Simulation summary

Hg2STe in I-42d by DFT-LDA → formation enthalpy -0.27 eV/atom
orthorhombic ZrMoHfCN2 in Cmcm, at a pressure of 8 GPa by DFT (PBEsol) → electronic density of states near the Fermi level (within about 0.4 eV) 0.511 states/eV per atom
orthorhombic B5N3As2 in Imm2, at the lattice parameters of B5N3P2 by mBEEF → theoretical bandgap 0.00 eV
monoclinic Sc3Rb3TeSe5 in Cm by DFT (PBEsol) → static dielectric constant ε0 15.6
B2NP in I-42d, at 3 GPa by GFN1-xTB (tight binding) → theoretical bandgap 2.90 eV
orthorhombic ordered HgS0.75Te0.25 in Pmn2_1 by DFT (PBEsol) → θD^el 151.2 K
BeTe in P42/mnm, +2% uniaxial strain along [110], other dimensions held by AM05 → theoretical bandgap 1.97 eV [expt.: unstrained BeTe (F-43m): band gap 2.8 eV]
LaH2I in R-3m by PET-OMAD-S+D3(BJ) (machine-learned potential) → elastic stiffness constant C44 14.79 GPa, νH 0.281
trigonal ordered Cd0.75Zn0.25S0.5Te0.5 in P3m1 by Stillinger-Weber (force field) → Hill shear modulus 27.50 GPa, VRH-averaged elastic modulus E 70.47 GPa, elastic stiffness constant C11 88.00 GPa, elastic stiffness constant C12 34.52 GPa, elastic stiffness constant C13 34.54 GPa, elastic stiffness constant C33 100.5 GPa
tetragonal AgLaSi in I4_1md by r2SCAN+SOC → average volume per atom 23.8 A^3/atom
trigonal ordered Ga2.5Al0.5NSb2 in P3m1 by rSCAN → electronic density of states near the Fermi level (within about 0.4 eV) 0.135 states/eV per atom
chalcopyrite-type ZnGeP2, +1% (110) biaxial strain, out-of-plane dimension fixed by HSEsol+SOC (remark: without LO-TO splitting) → highest optical phonon frequency at Γ 400 cm⁻¹ [expt.: unstrained ZnGeP2 (I-42d): highest zone-centre phonon 399 cm⁻¹ (optical phonon spectroscopy)]
rhombohedral SnRbAs in R3m by MS2 → average volume per atom 33.6 A^3/atom
TiPd2 in Immm by DFT-LDA (remark: doubtful: it relaxed to a cell whose proportions differ from the given one's by over 8%) → formation enthalpy -0.66 eV/atom
tetragonal IrLaSiC in P4/nmm by DFT (PBEsol) → average volume per atom 16.9 A^3/atom
tetragonal ordered MgSe0.5Te0.5 in P4/mmm by MN12-L (remark: doubtful) → reciprocal of the direction-averaged inverse hole effective mass 0.463 m_0
rhombohedral NbSi3CGe3 in R3m by PET-OMat-S (machine-learned potential) → average volume per atom 19.5 A^3/atom
tetragonal CuRu2Ti3 in P4/mmm by DFT (r2SCAN) → ρλ along the c-axis 16.75 10⁻¹⁶ Ω m²
Ni2CuAgC8N8 in Amm2 by r2SCAN+rVV10 (remark: doubtful: the cell and its end members may not have kept one structure) → mixing enthalpy with respect to Cmcm NiCuC4N4 and Cmcm NiAgC4N4 11.54 meV atom⁻¹
trigonal V2SnBaO8 in P-3m1 by DFT (PBEsol) → compression modulus 72 GPa
RbKZn2P2 in P-3m1 by optB86b-vdW → CBM effective mass 0.13 m_0
hexagonal Lu2O2S in P6_3/mmc by DFT (PBEsol) → static dielectric constant ε0 13.3
rhombohedral AgCu3InMg in R3m by HSE12s → theoretical bandgap 0.00 eV
orthorhombic Ta3GeC in Cmcm by PET-OMAD-S (machine-learned potential) → average volume per atom 14.4 A^3/atom
Na3H2At in I4/mmm, +2% biaxial strain in the (001) plane by DFT (r2SCAN) → length of lattice vector a 4.675 angstrom, c-axis length 11.98 angstrom, calculated density 3.564 g/cm^3, average nearest-neighbour interatomic distance 2.512 angstrom, smallest first-neighbour distance of astatine 3.306 angstrom, maximum distance from At to its first-shell neighbors 3.306 angstrom
cubic Ru2Gd in Fd-3m by DFT (r2SCAN) (remark: not the ground state; doubtful) → lowest optical phonon frequency at Γ (imaginary shown as negative) -49.97 cm⁻¹
monoclinic Fe2As2O7 in C2/m by mTASK → theoretical bandgap 0.00 eV
monoclinic Cd4Mg2SeSTe4 in Cm by optB86b-vdW (remark: doubtful: it includes the strain energy of another functional's geometry) → formation enthalpy -0.65 eV/atom
LaCuO3 in R-3c, +1.2% uniaxial strain along [0001] by DFT (r2SCAN) → average volume per atom 11.5 A^3/atom [expt.: unstrained LaCuO3 (R-3c): volume 11.54 Å³/atom (diffraction)]
tetragonal InZrSi2 in P4/mmm by PET-OMAD-S (machine-learned potential) → lowest optical phonon frequency at Γ (imaginary shown as negative) 86.89 cm⁻¹
cubic Cu3Ge in Pm-3m by DFT (PBEsol) → electronic density of states near the Fermi level (within about 0.2 eV) 0.319 states/eV per atom, average electron speed at the Fermi level 9.690 10⁵ m/s
tetragonal AgAu4Ni in P4/mmm by hybrid DFT (HSE06) → lowest optical phonon frequency at Γ (imaginary shown as negative) 51.93 cm⁻¹